Calculated properties

rVV10 run on Cu2Sn3ZnO6 [P4mm] finished: atomic volume = 15.4 A^3/atom
r²SCAN run on NbRu2CoAl2 [Pmma] finished: atomic volume = 13.7 A^3/atom
PET-OMat-S (machine-learned potential) run on tetragonal PtS finished: atomic volume = 19.0 A^3/atom; vs measured: volume = 18.36 Å³/atom (diffraction)
PBEsol run on Sn3Ge2Si [P3m1] finished: atomic volume = 28.1 A^3/atom
MACE-MPA-0 (machine-learned potential) run on YScAu2Si2 [P3m1], P = 4 GPa finished: atomic volume = 18.2 A^3/atom
PBEsol run on SrZnBiH [P3m1] finished: atomic volume = 21.7 A^3/atom
MACE-MPA-0 (machine-learned potential) run on CoCuO4 [Cmmm] finished: atomic volume = 9.5 A^3/atom
r²SCAN+D3(BJ)-ATM run on ordered Sc2Cd0.5Zn0.5Cu [R-3m], (0001)-plane biaxial strain: -0.75% finished: atomic volume = 18.1 A^3/atom
PBEsol run on CrWN2 [Cm] finished: atomic volume = 9.3 A^3/atom
HSE06 run on V2CoIrSi2 [P-4m2], -1% uniaxial deformation along [110] finished: atomic volume = 14.0 A^3/atom
r²SCAN run on Ta3V7FeAl [P3m1] finished: atomic volume = 14.4 A^3/atom
r²SCAN run on Mn5Co6Ge [Immm] finished: atomic volume = 11.5 A^3/atom
LDA run on MoMnIrGe [F-43m], -2% uniaxial deformation along [001] finished: atomic volume = 13.3 A^3/atom
LDA run on In6GaSb7 [R3] finished: atomic volume = 32.8 A^3/atom
r²SCAN+D3(BJ) run on InBPAs [R3m] finished: atomic volume = 18.1 A^3/atom
SevenNet-0 (machine-learned potential) run on MgRuCo2C [P4/mmm], +1.5% biaxial strain in the (001) plane finished: atomic volume = 11.8 A^3/atom